2H-InAs (start: HSE06) was studied in G₀W₀@HSE06, where its lowest direct HSE06+G0W0 bandgap equals 0.59 eV and its difference between the lowest direct and fundamental band gaps (E_dir − E_g) from G₀W₀ on top of HSE06 equals 0.00 eV. When InAs (wurtzite, P63mc) is measured, the band gap is 0.48 eV (nanostructure, 10 K, polarized photocurrent spectroscopy). hexagonal Ru3Ba2Ge3 [#193] was studied in r2SCAN+rVV10, where its E_form equals 0.05 eV atom⁻¹. Ta5Au4C3 [P3m1] was studied in r²SCAN, where its atomic volume equals 14.8 A^3/atom. Within r²SCAN, monoclinic Bi8Pb4TlNi4 [#6] is found to have an atomic volume of 29.7 A^3/atom.